* PtGaSi (P4/nmm, no. 129), (100) facet, 10.2 Å thin film: HSE06 computed VBM–CBM gap 0.00 eV
* Ba<sub>2</sub>Pt<sub>2</sub>Al (R-3m, no. 166), (11-20) facet, 4.4 Å thin film: HISS computed VBM–CBM gap 0.00 eV
* Sc6SiSe5 (C2/m): HSE06 computed VBM–CBM gap 0.00 eV
* ZrAg<sub>2</sub>In (P4mm, no. 99), (110) facet, 6.8 Å thin film: r²SCAN+D3(BJ)-ATM computed VBM–CBM gap 0.00 eV
* Ba<sub>2</sub>AuCu, (11-20) film, approx. thickness 9 Å, Pt instead of the outermost Au: N12-SX computed VBM–CBM gap 0.00 eV
* TaCo<sub>6</sub>Ge<sub>6</sub> (P6/mmm, no. 191): PBEsol computed VBM–CBM gap 0.00 eV
* LaAg<sub>8</sub>Te<sub>6</sub> (R-3, no. 148), (11-20) facet, 7.6 Å thin film: HSE06 computed VBM–CBM gap 0.00 eV
* MgPb<sub>3</sub>S<sub>3</sub>Se (Cm, no. 8), (010) facet, 6.1 Å thin film: r²SCAN+rVV10 computed VBM–CBM gap 0.75 eV
* PdAg4Zn5 (P4/mmm), (110) surface, 8.8 Å film: HSE12s computed VBM–CBM gap 0.00 eV
* Rb<sub>2</sub>NaMnF<sub>6</sub>, (100) film, approx. thickness 12 Å, Br instead of the outermost F: HSE12 computed VBM–CBM gap 0.00 eV
* Mn<sub>2</sub>CoZn, (110) film, approx. thickness 8 Å, Hg instead of the outermost Zn: r2SCAN computed VBM–CBM gap 0.00 eV
* LaPtI (P-3m1, no. 164), sheet, 1 ML: rVV10 computed VBM–CBM gap 1.30 eV
* Bi<sub>8</sub>Se<sub>5</sub>STe<sub>6</sub> (Pm, no. 6): rev-vdW-DF2 computed VBM–CBM gap 0.16 eV
* As2O3 (C2), sheet, 4 layers: rVV10 computed VBM–CBM gap 3.34 eV [experimental value: bulk As2O3 (monoclinic, P21/c): band gap = 4.0 eV]
* IrRhCoCu (P3m1, no. 156): HSE06 computed VBM–CBM gap 0.00 eV
* TiW<sub>2</sub> (I4/mmm, no. 139), (110) facet, 11.1 Å thin film: HSE12s computed VBM–CBM gap 0.00 eV
* Sc<sub>2</sub>IrCoGa<sub>4</sub> (Amm2, no. 38): r2SCAN computed VBM–CBM gap 0.00 eV
* SrNi<sub>2</sub>Ge<sub>2</sub> (I4/mmm, no. 139): PBEsol computed VBM–CBM gap 0.00 eV [experimental value: band gap = 0 eV (ThCr2Si2 type, a metal, no gap)]
* Cd3ZnS2Te2 (P3m1): N12-SX computed VBM–CBM gap 1.00 eV
* TlTaSe<sub>3</sub> (Pnma, no. 62): PBEsol (remark: doubtful: the gap is so narrow that the bands may be crossed or inverted) computed VBM–CBM gap 0.10 eV
* LaNiRhSn2 (P4/nmm), (100) surface, 8.8 Å film: r²SCAN+rVV10 computed VBM–CBM gap 0.00 eV
* AuCu<sub>5</sub>Sn<sub>6</sub> (R-3, no. 148), (11-20) facet, 3.6 Å thin film: HSE06 computed VBM–CBM gap 0.00 eV
* LaVO<sub>4</sub> (I4<sub>1</sub>/a, no. 88), (001) facet, 14.8 Å thin film: HISS computed VBM–CBM gap 5.35 eV [experimental value: LaVO4 (P21/c): optical gap = 3.4 eV (roughly, from a Tauc plot that assumes an indirect gap, at room temperature, by diffuse reflectance, on a polycrystal)]
* Na<sub>2</sub>TlPO<sub>4</sub> (I-42m, no. 121): HSE06 computed VBM–CBM gap 4.75 eV